Simulation summary

We ran r2SCAN+D4 on BiSbSeTe2 in Pm (remark: doubtful: it includes the strain energy of another functional's geometry) and found that its heat of formation is -0.25 eV/atom. When germanium antimonide in Fm-3m is calculated with PET-OMat-S (machine-learned potential), the heat of formation is 0.15 eV/atom. When a 2D sheet of ordered SnS1.75Se0.25 in Cm (1 layer) is calculated with PBE+D3 (remark: doubtful: it includes the strain energy of another functional's geometry), the heat of formation is -0.32 eV/atom. When ZnSnAsP in Cc is calculated with GGA-PBEsol, the heat of formation is -0.17 eV/atom. We ran GGA-PBE on germanium triphosphide in R-3m (remark: doubtful: it includes the strain energy of another functional's geometry) and found that its heat of formation is 0.01 eV/atom. We ran r²SCAN on NaKHCl in I-4m2 and found that its heat of formation is -1.14 eV/atom. We ran GGA-PBE on InScAlGaO6 in R3 and found that its heat of formation is -2.44 eV/atom. We ran r²SCAN on a 2D sheet of Pt6TeSe10S (remark: doubtful: it includes the strain energy of another functional's geometry) and found that its heat of formation is -0.43 eV/atom. When L10 iron platinum in P4/mmm is calculated with MACE-MPA-0 (machine-learned potential), the heat of formation is -0.23 eV/atom. Measurements on it find a formation enthalpy of -45.9 kJ/mol (give or take 0.02). When wurtzite gallium nitride is calculated with PET-OMAD-S (machine-learned potential), the heat of formation is -0.61 eV/atom. When it is measured, the formation enthalpy is -37.7 kcal/mol (standard heat of formation extracted from N2 equilibrium pressure curve, equilibrium N2 pressure). We ran GGA-PBE on ScGaAl2SiO8 in Cm and found that its heat of formation is -2.69 eV/atom. When Ba4Zn2AsPBi2 in Cm is calculated with GGA-PBE, the heat of formation is -0.83 eV/atom. When vanadium diselenide in P-3m1 is calculated with optB88-vdW (remark: doubtful: it includes the strain energy of another functional's geometry), the heat of formation is -0.70 eV/atom. When ordered In0.5Ga0.5Se in P-3m1 is calculated with MACE-MPA-0+D3(BJ) (machine-learned potential), the heat of formation is -0.53 eV/atom. We ran GGA-PBEsol on ordered TiAl0.5Ga0.5O3 in R3 and found that its heat of formation is -2.62 eV/atom. When ordered Mg0.5Cd0.5Se in Pmn21 is calculated with GGA-PBEsol, the heat of formation is -0.89 eV/atom. When Si3P4 in P63/m is calculated with optB86b-vdW (remark: doubtful: it includes the strain energy of another functional's geometry), the heat of formation is 0.10 eV/atom. When indium metaphosphate in Cc is calculated with MACE-MPA-0+D3(BJ) (machine-learned potential), the heat of formation is -2.28 eV/atom. When B4 magnesium oxide is calculated with r²SCAN (remark: doubtful: it includes the strain energy of another functional's geometry), the heat of formation is -2.92 eV/atom. Experimentally, MgO (Fm-3m) has a formation enthalpy of -612 kJ/mol (298 K). When HfSeTe in P3m1 is calculated with r²SCAN (remark: doubtful: it includes the strain energy of another functional's geometry), the heat of formation is -1.25 eV/atom. When Sn3Ge2C3 in Cmm2 is calculated with LDA, the heat of formation is 0.76 eV/atom. When ordered YSc0.5In0.5N2 in I-4m2 is calculated with r²SCAN, the heat of formation is -1.46 eV/atom. We ran GGA-PBEsol on hexagonal nickel(II) sulfide and found that its heat of formation is -0.38 eV/atom. In experiments on it, the formation enthalpy is -92.8 kJ/mol, or -0.481 eV/atom (NiAs type, 298 K). When ordered CaMg0.5Cd0.5F4 in Pmm2 is calculated with r²SCAN (remark: doubtful: it includes the strain energy of another functional's geometry), the heat of formation is -3.65 eV/atom.